Computed values

Formula & Space group & System & Functional & Remark & Result & measured \\
\hline
MoSTe & - & atomically thin sheet, biaxial in-plane strain ε = -1% & Stillinger-Weber (force field) & without LO-TO splitting & top optical phonon 486 cm-1 & - \\
hexagonal GdCl₃ & - & under uniaxial strain of +2% in the [0001] direction, other dimensions fixed & LDA & - & largest spin moment on one atom 6.934 μB & - \\
wurtzite GaN & P63mc & - & GGA-PBE & - & shear modulus (Hill average) 98.41 GPa; Young's modulus (Hill average) 250.5 GPa; elastic constant C11 327.3 GPa; elastic constant C12 128.7 GPa; elastic constant C13 96.31 GPa; elastic constant C33 354.1 GPa & shear modulus = 118 GPa, Young's modulus = 295 GPa (nanoindentation), C11 = 390 GPa (wurtzite), C12 = 145 GPa (298 K), C13 = 106 GPa (single crystal, 300 K), C33 = 398 GPa (single crystal, 300 K) \\
BAl₂Sb₂As & P3m1 & - & GGA-PBEsol & - & energy of formation 0.28 eV/atom & - \\